Simulation summary

silicon arsenide (R3m, No. 160) by HSE06+D3(BJ) → calculated smallest direct gap 2.115 eV [measured: SiAs (C2/m): band gap 1.45 eV (powder, diffuse reflectance)]
CaO$_{5}$SrTe (Cm, No. 8) by DFT-HSE06 → calculated smallest direct gap 4.478 eV, hole mass (harmonic mean over directions) 3.324 m_e
Cl$_{2}$HY (P6$_{3}$/mmc, No. 194) by DD-RSH-CAM → calculated smallest direct gap 6.615 eV
In$_{2}$SeTe (P$\bar{6}$m2, No. 187) by evGW0@r2SCAN → calculated smallest direct gap 0.935 eV
Sc2Sn2O7 (Fd-3m) by DFT-PBEsol → calculated smallest direct gap 2.817 eV
Rb4NaLiB2P4 (Cm), on the lattice of K4NaLiB2P4 by evGW0@r2SCAN → calculated smallest direct gap 3.324 eV, median energy of the optical transitions 6.540 eV
MgZn7Se8 (I-42m) by PBE0-1/3 → calculated smallest direct gap 3.700 eV
Ba$_{3}$O$_{9}$Y$_{4}$ (R3, No. 146), +2.4% isotropic strain within the (0001) plane by DFT-HSE06 → calculated smallest direct gap 4.767 eV [measured: unstrained Ba3O9Y4 (R3): band gap 5.59 eV (powder, diffuse reflectance)]